Computed values

## CaHfO2F2 [R3m], V_Ca^{0}, 24-atom cell
GGA-PBE results
calculated largest spacing between adjacent energy levels near the Fermi level: 4.463 eV

## ordered W0.5Mo0.5SSe [Pm], Ta_Mo (site 2 of 2), 1 in 4
HSE03 results
remark: doubtful
calculated largest spacing between adjacent energy levels near the Fermi level: 0.842 eV
net spin magnetization integrated over the cell: 0.250 μ_B
maximum spin magnetic moment on a single atom: 0.045 μ_B
experiment: W0.5Mo0.5SSe (alloy, P63/mmc): optical gap = 1.74 eV (nanostructure, UV-Vis absorbance)

## CuPt-ordered In0.5Ga0.5P
HSE results
calculated largest spacing between adjacent energy levels near the Fermi level: 1.486 eV
calculated E_LUMO − E_HOMO: 1.486 eV
experiment: band gap = 1.85 eV (CuPt-ordered, 298 K, ordered alloy, smallest gap observed)

## ordered Mg0.5Zn0.5Sn2O5 [Amm2]
r²SCAN results
calculated largest spacing between adjacent energy levels near the Fermi level: 2.015 eV
calculated E_LUMO − E_HOMO: 2.015 eV

## Sr2CaO3 [P-3m1], F_O (next to 3 Ca and 3 Sr), under -2.4% of biaxial strain in the (0001) plane ({111} on the underlying cubic axes), 1 in 12
r²SCAN results
calculated largest spacing between adjacent energy levels near the Fermi level: 3.702 eV
calculated E_LUMO − E_HOMO: 0.000 eV

## scheelite-type HfGeO4, Al_Ge, 1 in 4
revPBE results
calculated largest spacing between adjacent energy levels near the Fermi level: 4.054 eV
calculated E_LUMO − E_HOMO: 0.000 eV

## ordered Sn0.75Ge0.25O2 [R-3], V_O^{0} (next to 1 Ge and 2 Sn), 24-atom cell
GGA-PBE results
calculated largest spacing between adjacent energy levels near the Fermi level: 1.179 eV
calculated E_LUMO − E_HOMO: 1.179 eV

## CsNbWO6 [Imma], V_O^{0} (next to 2 Nb), 36-atom cell
GGA-PBEsol results
calculated largest spacing between adjacent energy levels near the Fermi level: 2.421 eV
calculated E_LUMO − E_HOMO: 0.000 eV
experiment: undoped CsNbWO6 (alloy, Fd-3m): band gap = 3.5 eV (diffuse reflectance)

## ordered CdS0.5Se0.5 [P3m1]
HSE results
calculated largest spacing between adjacent energy levels near the Fermi level: 1.787 eV
calculated E_LUMO − E_HOMO: 1.787 eV

## ordered Cd0.5Zn0.5Te [R3m], Sb_Cd, 1 in 7
r2SCAN+D3(BJ)-ATM results
calculated largest spacing between adjacent energy levels near the Fermi level: 1.166 eV
calculated E_LUMO − E_HOMO: 0.000 eV

## TiSiC2 [P6_3mc], Sb_Si, 25% Sb
GGA-PBE results
calculated largest spacing between adjacent energy levels near the Fermi level: 0.380 eV
calculated E_LUMO − E_HOMO: 0.000 eV

## cubic SrZrO3, N_O, 16.7% N
GGA-PBE results
calculated largest spacing between adjacent energy levels near the Fermi level: 2.014 eV
calculated E_LUMO − E_HOMO: 0.000 eV

## 2H-SiC [P6_3mc], In_Si, 1 in 18
HSE results
calculated largest spacing between adjacent energy levels near the Fermi level: 2.944 eV
calculated E_LUMO − E_HOMO: 0.000 eV
experiment: undoped SiC (2H, P63mc): band gap = 3.33 eV

## ordered InGa0.5Al0.5O3 [P-6m2]
HSE06@PBE results
calculated largest spacing between adjacent energy levels near the Fermi level: 3.473 eV
calculated E_LUMO − E_HOMO: 3.473 eV

## SiO2 [C2], Sb_Si (site 3 of 3), 1 in 8
GGA-PBE results
calculated largest spacing between adjacent energy levels near the Fermi level: 2.980 eV
calculated E_LUMO − E_HOMO: 0.588 eV
experiment: undoped SiO2 (quartz, P3121): band gap = 9.0 eV (approximate)

## Cd3SeTe2 [I-4m2]
GGA-PBE results
calculated largest spacing between adjacent energy levels near the Fermi level: 0.618 eV
calculated E_LUMO − E_HOMO: 0.618 eV

## LiNbF6 [R-3], Ru substituting for Nb, 1 in 4
HSE06@PBE results
remark: doubtful
calculated largest spacing between adjacent energy levels near the Fermi level: 3.809 eV

## Sr3AsBr3 [Pm-3m]
HSEsol results
calculated largest spacing between adjacent energy levels near the Fermi level: 2.221 eV
calculated E_LUMO − E_HOMO: 2.221 eV

## rock-salt BaSe
HSE06@PBE results
calculated largest spacing between adjacent energy levels near the Fermi level: 2.713 eV
calculated E_LUMO − E_HOMO: 2.713 eV
experiment: band gap = 3.42 eV (NaCl type, single crystal, 2 K, indirect, X conduction band to Γ valence band)

## BaZnOS [Cmcm], Sr_Ba, 1 in 8
HSE06@PBE results
calculated largest spacing between adjacent energy levels near the Fermi level: 3.541 eV
calculated E_LUMO − E_HOMO: 3.541 eV
experiment: undoped BaZnOS (Cmcm): band gap = 3.9 eV (powder, diffuse reflectance)

## NbFeSb [F-43m], Se_Sb, 1 in 8
r²SCAN results
calculated largest spacing between adjacent energy levels near the Fermi level: 0.770 eV
calculated E_LUMO − E_HOMO: 0.000 eV
experiment: undoped NbFeSb (F-43m): band gap = 0.41 eV (room-temperature FTIR reflectance)

## Bi2InSbTe6, nanosheet
HSE06@PBE results
calculated largest spacing between adjacent energy levels near the Fermi level: 0.746 eV
calculated E_LUMO − E_HOMO: 0.746 eV

## InCl [Cmcm]
r²SCAN results
calculated largest spacing between adjacent energy levels near the Fermi level: 1.428 eV
calculated E_LUMO − E_HOMO: 1.428 eV

## ordered Ga0.6Al0.4P0.6As0.4 [Cm], Hg_Ga (next to 3 As and 1 P), 11.1% Hg
r²SCAN results
calculated largest spacing between adjacent energy levels near the Fermi level: 1.586 eV
calculated E_LUMO − E_HOMO: 0.000 eV